First-principles data

Compound & Space group & Case & experiment & Theory & Average volume per atom [A^3/atom] \\
\hline
rubidium tetrabromoaurate (RbAuBr$_4$) & P2$_1$/c & - & volume 33.87 Å³/atom (diffraction) & r²SCAN & 34.7 \\
LuCo2InO6 & Pmn21 & no spin & - & r²SCAN & 9.8 \\
HfNbOsB & Amm2 & - & - & r²SCAN & 14.3 \\
Li$_3$CuW$_2$O$_8$ & R$\bar{3}$m & - & - & r²SCAN & 11.0 \\
GaAsO3 & R-3 & - & - & r²SCAN & 13.8 \\
Cr$_2$NbWO$_8$ & P2 & - & - & r²SCAN & 10.6 \\
UMn$_2$N & P4/nmm & - & - & r2SCAN+rVV10 & 15.0 \\
Ni$_5$V$_2$O$_9$F$_3$ & P1 & - & - & r2SCAN+rVV10 & 10.7 \\
NaNiH$_3$ & Pm$\bar{3}$m & - & - & GGA-PBE & 7.9 \\
Ca$_3$MnO$_2$(OH)$_5$ & P$\bar{1}$ & - & - & r2SCAN+U+rVV10 & 10.9 \\
LuHf$_2$TaO$_8$ & P1 & - & - & r²SCAN & 11.8 \\
Na$_2$AuSb & Cmcm & - & volume 25.62 Å³/atom (diffraction) & r²SCAN & 25.7 \\
CoPdH$_2$ & R$\bar{3}$m & - & - & r²SCAN & 8.3 \\
ordered In$_{0.5}$Al$_{0.5}$Sb & P$\bar{4}$m2 & - & - & r²SCAN & 32.1 \\
GdS & Fm-3m & - & - & GGA-PBE & 22.1 \\
V$_6$Co$_{16}$Si$_7$ & Fm$\bar{3}$m & - & - & r²SCAN & 11.3 \\